DFT results

Within DD-r2SCANH, Sn substituting for Hf (site 2 of 3) in Hf3ZrS7Se (P3m1) (1 in 12) is found to have a computed largest Eg near the Fermi energy of 0.635 eV and a computed E_LUMO − E_HOMO of 0.635 eV.
Mg5S4Se (I4/mmm) was studied in DSH, where its computed largest Eg near the Fermi energy equals 4.017 eV and its computed E_LUMO − E_HOMO equals 4.017 eV.
Within HSE, monoclinic Al4InYN6 (Cm) is found to have a computed largest Eg near the Fermi energy of 3.636 eV and a computed E_LUMO − E_HOMO of 3.636 eV.
A neutral P-on-S antisite in Cs2Al2P2S (C2/m) (35-atom cell) was studied in HISS, where its computed largest Eg near the Fermi energy equals 1.904 eV, its computed E_LUMO − E_HOMO equals 1.904 eV, its total spin moment per cell equals 1 μB and its largest local spin magnetic moment μ_spin equals 0.469 μB.
A Mn-on-Co substitution in hexagonal CoAuO2 (P63/mmc) (1-in-8 replacement) was studied in HSE, where its computed largest Eg near the Fermi energy equals 0.380 eV, its computed E_LUMO − E_HOMO equals 0.000 eV, its total spin moment per cell equals 4 μB and its largest local spin magnetic moment μ_spin equals 3.898 μB.
Within HSE06+D3(BJ), a P-on-S substitution (site 2 of 2) in trigonal Zr3S2Se4 (P3m1) (dopant: P, 12.5%) is found to have a computed largest Eg near the Fermi energy of 0.856 eV and a computed E_LUMO − E_HOMO of 0.000 eV.
Within DD-RSH-CAM, orthorhombic Ge3Si2C3 (Fmm2) is found to have a computed largest Eg near the Fermi energy of 0.820 eV and a computed E_LUMO − E_HOMO of 0.820 eV.
Within MS0, monoclinic BiYNa2Te4 (P2/m) is found to have a computed largest Eg near the Fermi energy of 1.464 eV and a computed E_LUMO − E_HOMO of 1.464 eV.
Within HSE, a neutral F vacancy (site 3 of 3) in InCrGaF6 (C2) (27-atom cell) is found to have a computed largest Eg near the Fermi energy of 2.652 eV, a computed E_LUMO − E_HOMO of 2.652 eV, a total spin moment per cell of 11 μB and a largest local spin magnetic moment μ_spin of 3.352 μB.
A Si-on-As substitution in chalcopyrite cadmium germanium arsenide (1-in-16 replacement) was studied in HSE, where its computed largest Eg near the Fermi energy equals 0.391 eV and its computed E_LUMO − E_HOMO equals 0.000 eV. In experiments on undoped CdGeAs2 (I-42d), the band gap is 0.53 eV.
A neutral missing In atom (site 1 of 2) in orthorhombic ordered In0.375Ga0.625As (Fmm2) (calculated in a cell of 32 atoms) was studied in HSE, where its computed largest Eg near the Fermi energy equals 0.554 eV and its computed E_LUMO − E_HOMO equals 0.000 eV.
A Pb-on-Hf substitution in o-hafnia (Pca21) (dopant: Pb, 6.25%) was studied in GGA-PBEsol, where its computed largest Eg near the Fermi energy equals 2.414 eV and its computed E_LUMO − E_HOMO equals 2.414 eV. Experiment gives undoped HfO2 (monoclinic, P21/c) a band gap of 5.7 eV.
trigonal ordered GaTe0.625S0.375 (P3m1) was studied in PBE0, where its computed largest Eg near the Fermi energy equals 1.301 eV and its computed E_LUMO − E_HOMO equals 1.301 eV.
A Sn-on-vanadium substitution (site 1 of 2) in rhombohedral ZrV2MgO6 (R3) (1-in-8 replacement) was studied in HISS (remark: doubtful), where its computed largest Eg near the Fermi energy equals 2.602 eV.
Within HSE, an Al-on-N substitution (site 1 of 2) in CoSb2-type iridium pernitride (1-in-24 replacement) is found to have a computed largest Eg near the Fermi energy of 0.782 eV and a computed E_LUMO − E_HOMO of 0.782 eV.
S substituting for Cl in Ba3SiCl2 (Immm) (1 in 10) was studied in HSE, where its computed largest Eg near the Fermi energy equals 0.201 eV and its computed E_LUMO − E_HOMO equals 0.000 eV.